Task: estimate the optB86b-vdW result for Nb2Ni3RhAl6 (I4mm, tetragonal) (at p = 20 GPa).
Answer: electronic DOS in a window of about ±0.4 eV centered on the Fermi energy 0.433 states/eV per atom

Task: estimate the r2SCAN+rVV10 result for SrZrO3 (Imma).
Answer: average volume per atom 13.8 A^3/atom
Experiment gives SrZrO3 (Pnma) a volume of 13.79 Å³/atom (diffraction).

Q: What does vdW-DF2 give for CdAlF6 (R-3m) (on the lattice of CdTlF6)?
A: The electronic DOS in a window of about ±0.2 eV centered on the Fermi energy is 1.764 states/eV per atom.

Task: estimate the DFT-LDA result for Cs2Ga2As2O (C2/m, monoclinic) (remark: without LO-TO splitting).
Answer: ω_max(Γ) 641 cm-1

Task: estimate the SCAN+rVV10 result for sodium tetraiodoindate (NaInI4) (I-4, tetragonal).
Answer: calculated minimum vertical band gap 2.909 eV

Q: What does r2SCAN meta-GGA give for MoMn2Al (Fm-3m, cubic) (remark: doubtful)?
A: The electronic DOS in a window of about ±0.2 eV centered on the Fermi energy is 0.422 states/eV per atom, the avg. Fermi velocity v_F is 3.501 10⁵ m/s, the spin polarization around the Fermi energy is -10.69 % and the highest spin magnetic moment among all atomic sites is 3.458 Bohr magnetons.

Task: estimate the LDA (VWN) result for NbReS3Se (P3m1, trigonal).
Answer: calculated electronic band gap 0.00 eV

Q: What does PET-OMAD-S (machine-learned potential) give for Ba3In2Zn (P4/mmm, tetragonal)?
A: The average volume per atom is 34.9 A^3/atom.

Task: estimate the DFT (PBEsol) result for NaIrTe2 (P-3m1, trigonal).
Answer: K_0 50 GPa

Q: What does SevenNet-l3i5 (machine-learned potential) give for Cu2Zn4AlSi (P-6m2, hexagonal)?
A: The elastic constant C11 is 124.5 GPa, the elastic constant C12 is 109.1 GPa, the elastic constant C13 is 62.59 GPa, the elastic constant C33 is 127.3 GPa and the elastic constant C44 is -2.33 GPa.

Task: estimate the HSE06 hybrid DFT result for YAl2CNO (R-3m, rhombohedral) (lattice fixed to that of ScAl2CNO).
Answer: calculated minimum vertical band gap 1.780 eV

Q: What does HSE12 give for Ba3ZnCdSb4 (Cm, monoclinic)?
A: The calculated electronic band gap is 0.00 eV.